First-principles data

We ran hybrid DFT (HSE06) on O on the F site (O_F) in PdPbF6 (space group #148) (1 in every 24 substituted) and found that its calculated energy gap between occupied and unoccupied states is 2.934 eV, its net magnetic moment of the simulation cell (spin only) is 1 Bohr magnetons and its maximum spin magnetic moment on a single atom is 0.850 Bohr magnetons. We ran DFT (r2SCAN) on rock-salt PbS and found that its atomic volume is 26.7 Å3/atom. Experiment gives it a volume of 25.98 Å³/atom (200 K, diffraction). We ran hybrid DFT (HSE06) on YRuO3(1 0 0) surface (space group #62) (d_slab = 5.8 Å) and found that its calculated E_g is 1.63 eV. Experimentally, bulk YRuO3 (Pnma) has a band gap of 0.07 eV (temperature dependence of resistivity). When ZrAu3(1 0 0) surface (space group #59) (d_slab = 12.0 Å) is calculated with MACE-MPA-0 (machine-learned potential), the surface energy per unit area is 1.11 J/m^2. We ran MS-PBEl on Cd2Sn2AsP3 (space group #42) and found that its formation enthalpy is -0.07 eV/atom. We ran TM on CdAl4As4Se (space group #8) and found that its threshold energy for strong absorption (10 per micrometer) is 2.778 eV, its reflectance R at λ = 589 nm is 30.47 %, its index of refraction n for 589 nm light is 3.464, its Im(ñ) at 589 nm is 0.018, its index of refraction n for 193 nm light is 1.392 and its Im(ñ) at 193 nm is 2.515. When CrCu8 (space group #139) is calculated with HISS, the magnetic moment is 0.50 μB/atom. We ran DFT (r2SCAN) on a (10-10) film of TiPdIn (about 8 Å thick) (remark: doubtful: the average over energy may be far from the value at the Fermi level itself, and can even change the other way) and found that its density of states N(E) averaged over approximately E_F ± 0.2 eV is 1.049 states/eV per atom.